compound  space group  case  theory  remark  result  experimental value
TiGeSb (100)  P4/nmm  9.2 Å slab  PBE  -  density of states within about 0.2 eV of the Fermi level 0.712 states/eV per atom  -
Al2Cu  -  (101) film, about 10 Å thick, with Ir for the outermost Cu  PBEsol  doubtful  density of states within about 0.2 eV of the Fermi level 0.363 states/eV per atom  -
NaLiGa8  C2/m  -  AM05  -  density of states within about 0.2 eV of the Fermi level 0.202 states/eV per atom  -
MnP-type NiSi (001)  -  5.5 Å slab  PBEsol  -  density of states within about 0.2 eV of the Fermi level 0.576 states/eV per atom  -
CuAlTe<sub>2</sub> (11-20)  R-3m  5.9 Å slab  r²SCAN  -  density of states within about 0.2 eV of the Fermi level 0.375 states/eV per atom  -
LuLaTe<sub>6</sub>  Amm2  ultrathin sheet, 2-layer stack  PBE+D3(BJ)  -  density of states within about 0.2 eV of the Fermi level 0.242 states/eV per atom  -
bcc K (111)  -  7.6 Å slab  RPBE  -  density of states within about 0.2 eV of the Fermi level 0.785 states/eV per atom  -
Cu<sub>3</sub>Ni (111)  Pm-3m  8.2 Å slab  r²SCAN  -  density of states within about 0.2 eV of the Fermi level 0.459 states/eV per atom  -
LaYC2I2  Cm  sheet, 1 layer  WC  -  density of states within about 0.2 eV of the Fermi level 0.277 states/eV per atom  -
BaPtSi  P213  (001) surface, 13.3 Å film  PBEsol  -  density of states within about 0.2 eV of the Fermi level 0.449 states/eV per atom  -
tetragonal LaC<sub>2</sub> (110)  -  11.0 Å slab  PBEsol  -  density of states within about 0.2 eV of the Fermi level 0.351 states/eV per atom  -
Co  Fm-3m  -  PBEsol  -  density of states within about 0.2 eV of the Fermi level 1.139 states/eV per atom; mean Fermi velocity 3.766 10⁵ m/s; spin polarisation near the Fermi level -74.10 %; largest spin moment on one atom 1.631 μB  Co (cubic close-packed (fcc), nanocrystalline, Fm-3m): ordered moment = 1.8 μB (film, 21.6 nm, for Co, 300 K, SQUID magnetometry)